1. ZnSiN2 in P3m1, +3.6% biaxial strain in the (0001) plane: PET-OMAD-S (machine-learned potential) lowest zone-center optical phonon frequency (negative if imaginary) 93.53 1/cm
2. In2SeS in P3m1, trigonal: GW (G0W0 from PBE) theoretical direct band gap 1.155 eV
3. ZnCdMgO3 in P3m1, trigonal: GGA-PBEsol formation energy per atom -1.68 eV atom⁻¹
4. Hf2GeSiO8 in R3m, rhombohedral: MACE-MPA-0+D3(BJ) (machine-learned potential) (remark: without LO-TO splitting) highest Γ-point phonon frequency 985 1/cm
5. ScLuO3 in P3m1, trigonal: LDA average electron effective mass 1.00 m_0
6. Cu5Ni2 in C2/m, monoclinic: GGA-PBEsol lattice parameter along the a axis 8.273 Å, unit cell dimension b 2.496 Å, lattice parameter c 7.481 Å, crystal density 9.399 g cm⁻³, average nearest-neighbor distance 2.478 Å, β angle of the conventional unit cell 95.68 deg
7. NiAs-type BiPt: MACE-MPA-0 (machine-learned potential) elastic stiffness coefficient c44 29.57 GPa, Hill-averaged Poisson ratio 0.377, polycrystalline P-wave velocity 3.111 km/s, polycrystalline shear wave velocity 1.383 km/s, Debye characteristic temperature from elastic data 161.9 K; vs experiment: Debye temperature = 158 K (from the low-temperature heat capacity, on a single crystal)
8. Sn5Ge7 in C2, monoclinic: r²SCAN formation energy per atom 0.18 eV atom⁻¹
9. HfTiS6, sheet, +2% biaxial strain in its plane: GGA-PBEsol average nearest-neighbor distance 2.298 Å, separation of the outermost nuclei along the surface normal 5.666 Å, shortest Ti–X distance (X in the first shell) 2.491 Å, maximum first-shell Ti–neighbour separation r_max 2.668 Å
10. MgCdCl4, sheet, +4% uniaxial strain in its plane, at right angles to a shortest lattice vector, other dimensions held: GGA-PBEsol strain-induced change in total energy 5.353 meV atom⁻¹, 2D uniaxial stress σ (positive in tension) 1.267 N/m
11. Sn2Ge2Se3Te in Pm: rev-vdW-DF2 formation energy per atom -0.29 eV atom⁻¹
12. Al3AsSb2 in P3m1: WC (remark: doubtful: the gap is so narrow that the bands may be crossed or inverted) theoretical direct band gap 0.137 eV
13. Fe2RuLaO6 in R3, rhombohedral: r²SCAN net magnetic moment μ 0.10 Bohr magnetons per atom
14. zinc-blende ZnTe, -4.5% uniaxial strain along [110], other dimensions held: GGA-PBE average nearest-neighbor distance 2.626 Å, shortest Te–X distance (X in the first shell) 2.626 Å, maximum first-shell Te–neighbour separation r_max 2.647 Å
15. Zn2Mg2S3Se in Pm, monoclinic: LDA V/N 21.0 Å^3/atom
16. CePbSc2O6 in R32: GGA-PBE hole conductivity effective mass (directional harmonic mean) 2.962 m_0